According to HSE06, Ag2GeSe2S (Cmc21) has a calculated direct band gap of 1.35 eV.
At the r2SCAN level, V7Ge (Pm-3, no. 200) shows a modulus of rigidity (G) of 92 GPa and an E of 239 GPa.
At the r2SCAN+D4 level, VS2Cl2 (P-1, no. 2) shows an interlayer sliding barrier of 2.32 meV/Å^2.
In the lab, Cu2ZnGeSe4 (I-4) shows a band gap of 1.38 eV (powder, diffuse reflectance). At the HSE06 level, stannite-type copper zinc germanium selenide shows a calculated direct band gap of 0.85 eV.
At the r2SCAN+U level, Mg2NiO3 (C2/m, no. 12) shows an E_f of -2.45 eV per atom.
At the PBEsol level, Ti6ZnSb(210) surface (Pm-3, no. 200) shows an E_surf of 1.94 J m-2.
At the r2SCAN+rVV10 level, Cu2MgSiSe3S (Cm, no. 8) shows an E_f of -0.68 eV per atom.
At the r2SCAN level, TbSnGe(021) surface (Cmcm, no. 63) shows an E_vac − E_F of 4.43 eV.